silver (R-3m, #166), (0001) facet, film 14.0 angstroms in thickness; PBE+D3; computed band gap 0.00 eV [expt.: bulk Ag (Fm-3m): band gap = 0 eV (a metal, no gap)]
FeSi-type RuSi (P213), (001) surface, 11.7 Å film; DFT-PBEsol; computed band gap 0.00 eV [expt.: bulk RuSi (P213): band gap = 0.26 eV (electrical transport)]
NbMo (Cmmm, #65); optB88-vdW; computed band gap 0.00 eV
Mo<sub>3</sub>SeS<sub>5</sub> (Cm, #8); HSE06@PBE; computed band gap 1.20 eV
Ca<sub>4</sub>PSbI<sub>2</sub> (C2/m, #12); HSE06@PBE; computed band gap 1.77 eV
ordered GaTe<sub>0.25</sub>Se<sub>0.25</sub>S<sub>0.5</sub> (Pm, #6); DFT-PBE; computed band gap 1.02 eV
BaPtSi<sub>3</sub> (I4mm, #107); DFT-PBE; computed band gap 0.00 eV [expt.: band gap = 0 eV (a metal, no gap)]
rock-salt barium oxide (Fm-3m, #225); r2SCAN+D3(BJ); computed band gap 2.31 eV [expt.: band gap = 4.0 eV (rocksalt)]
As<sub>4</sub>P<sub>3</sub>I<sub>3</sub> (Cm, #8), ultrathin sheet, layer count 2; HSEsol (remark: doubtful: the step to a band edge, which was taken from another method's bands, may not hold here); computed band gap 0.19 eV
bismuth selenide (Pnma, #62); HSE06@PBE; computed band gap 1.43 eV [expt.: Bi2Se3 (trigonal layered, R-3m): band gap = 0.2 eV (optical measurement)]
SnSi3 (R3m), (11-20) surface, 6.1 Å film, hydrogen-capped; DFT-PBE; computed band gap 1.47 eV
Hf3Sn3N8 (R-3m); PBEsol0; computed band gap 1.92 eV
Co<sub>2</sub>ZnSn (P4/mmm, #123); PW91; computed band gap 0.00 eV
cubic KBH4 (F-43m), (110) surface, 4.7 Å film; HSE06+D3(BJ); computed band gap 6.59 eV
ordered InAlAs<sub>0.5</sub>P<sub>0.5</sub>Bi (Cmm2, #35); DFT-PBE; computed band gap 0.00 eV
ordered Hf<sub>0.5</sub>Zr<sub>0.5</sub>Si<sub>0.5</sub>Ge<sub>0.5</sub>O<sub>4</sub> (I-4m2, #119); HSE06@PBE; computed band gap 6.65 eV
ordered LiTa<sub>0.5</sub>Nb<sub>0.5</sub>O<sub>3</sub> (R3, #146); HSE06@PBE; computed band gap 5.54 eV
ordered InSe<sub>0.5</sub>S<sub>0.5</sub> (P6<sub>3</sub>mc, #186), ultrathin sheet, layer count 2; HSE06@PBE; computed band gap 1.84 eV
ScTaFe2 (Fm-3m); DFT (r2SCAN); computed band gap 0.00 eV
KSbO<sub>2</sub> (C2/c, #15), (001) facet, film 4.6 angstroms in thickness; hybrid DFT (HSE06); computed band gap 3.33 eV
LiMnAs (P4/nmm, #129); DFT (r2SCAN) (remark: not the ground state); computed band gap 0.00 eV
ordered Mg<sub>0.5</sub>Cd<sub>0.5</sub>I<sub>1.25</sub>Cl<sub>0.75</sub>, ultrathin sheet; GLLB-SC; computed band gap 3.36 eV
rhombohedral bismuth triiodide (R-3, #148); hybrid DFT (HSE06); computed band gap 3.06 eV [expt.: band gap = 1.7 eV (direct)]
MgZn<sub>2</sub>O<sub>3</sub> (P3m1, #156), (11-20) facet, film 9.7 angstroms in thickness; HSE06@PBE; computed band gap 3.36 eV [expt.: MgZn2O3 (alloy, P63mc): band gap = 3.99 eV (film, optical transmission)]
ordered Sn<sub>0.375</sub>Ge<sub>0.625</sub>S<sub>0.375</sub>Se<sub>0.625</sub> (Pm, #6), ultrathin sheet, 1 monolayer; HSE06@PBE; computed band gap 1.21 eV
tetrapalladium sulfide (P-42<sub>1</sub>c, #114), (100) facet, film 10.2 angstroms in thickness; DFT-PBEsol; computed band gap 0.00 eV
ordered Na<sub>0.5</sub>Li<sub>0.5</sub>C (Imm2, #44), (100) facet, film 6.1 angstroms in thickness; DFT-PBEsol; computed band gap 3.30 eV
CsO<sub>3</sub>Cl (Pmn2<sub>1</sub>, #31); HSE06@PBE; computed band gap 6.97 eV
In<sub>3</sub>PAs<sub>2</sub> (C222<sub>1</sub>, #20), (110) facet, film 11.4 angstroms in thickness; TPSS; computed band gap 1.08 eV [expt.: bulk In3PAs2 (alloy, F-43m): band gap = 0.7 eV (0 K, transmission edge and photoluminescence)]
hydrophilite (calcium chloride), (001) facet, film 4.1 angstroms in thickness; hybrid DFT (HSE06); computed band gap 6.85 eV [expt.: bulk CaCl2 (Pnnm): band gap = 10.5 eV (single crystal, XPS and quantum yield)]
CdHg<sub>2</sub>Te<sub>3</sub> (Imm2, #44), (010) facet, film 6.9 angstroms in thickness; HSE06+D3(BJ); computed band gap 1.74 eV
ordered Al<sub>0.25</sub>In<sub>0.75</sub>Sb<sub>0.75</sub>As<sub>0.25</sub> (R3m, #160); r2SCANh; computed band gap 0.89 eV